Simulation summary

Fe8GaGe2 (Immm) / DFT (PBEsol) (remark: doubtful: it relaxed to a cell whose proportions differ from the given one's by over 8%) / calculated band gap Eg: 0.00 eV
Ag2HfSe3 (C2/m) / DFT (PBEsol) / calculated band gap Eg: 0.65 eV
C18H18Cl2N2O2 (#2), biaxially strained by -2% in the (010) plane / HSE06+D3(BJ) / calculated band gap Eg: 3.79 eV
Zr3NbTi2Ge4 (#38), biaxially strained by +0.8% in the (100) plane / WC / calculated band gap Eg: 0.00 eV
GaAl3P2Sb2 (#8), biaxially strained by +2% in the (001) plane / AM05 / calculated band gap Eg: 0.24 eV
PuCl3, sheet / r2SCAN meta-GGA / calculated band gap Eg: 0.46 eV
SrZn3Ga (#107), biaxially strained by +1.5% in the (110) plane / HSE06 hybrid DFT / calculated band gap Eg: 0.00 eV
PbCd6Te7 (R3m) / HSE06 hybrid DFT / calculated band gap Eg: 1.58 eV
I2Br (#5) / evGW0@r²SCAN (remark: doubtful: the step to a band edge, which was taken from another method's bands, may not hold here) / calculated band gap Eg: 2.78 eV
Nb3VAu2 (#2) / HISS / calculated band gap Eg: 0.00 eV
Ca2Nb2SnGe (#63), -1% uniaxial strain parallel to [010] / HSE06 hybrid DFT / calculated band gap Eg: 0.00 eV
NaInO2 (R-3m), -2.4% uniaxial strain along [1-100], other dimensions held / HSE06 hybrid DFT / calculated band gap Eg: 3.67 eV; vs experiment: NaInO2 (R-3m): optical gap 3.85 eV (from a Tauc plot, at an unstated temperature, by diffuse reflectance, on a powder)
PbGe7SeTe7 (#8), -4.5% uniaxial strain parallel to [100] / HSE06 hybrid DFT / calculated band gap Eg: 0.71 eV
CoPd2 (#63), 90° spin spiral / HSE06 hybrid DFT / calculated band gap Eg: 0.00 eV
ZnMgSe2 (#8), chemically ordered, Pm / r²SCAN0 / calculated band gap Eg: 3.73 eV
TaAg (#221), constrained to the TaRu lattice / DFT (PBEsol) / calculated band gap Eg: 0.00 eV
C8H8Br4 (P21/c), at 1 GPa / DD-PBE0 / calculated band gap Eg: 5.54 eV
TiOF2 (#65), constrained to the NbOF2 lattice / HSE06 hybrid DFT / calculated band gap Eg: 3.21 eV; vs experiment: unstrained TiOF2 (cubic, Pm-3m): band gap 2.97 eV (powder, UV-Vis diffuse reflectance)
MnFe3PtNi (#25), at 2.5 GPa / HSE12 / calculated band gap Eg: 0.00 eV
Zr2FeRh (#225) / r2SCAN meta-GGA / calculated band gap Eg: 0.00 eV
InFeTa2O8 (Cm) / HSE06 hybrid DFT (remark: doubtful: two programs disagree under PBEsol) / calculated band gap Eg: 3.40 eV
HgTaNi2 (#123) / MS2 / calculated band gap Eg: 0.00 eV
K2TaNbO6 (#225) / evGW0@r²SCAN / calculated band gap Eg: 3.18 eV; vs experiment: KTa0.5Nb0.5O3 (alloy): band gap 3.6 eV
Zn2InSb2 (#139), biaxially strained by +1.2% in the (110) plane / DFT (PBEsol) / calculated band gap Eg: 0.00 eV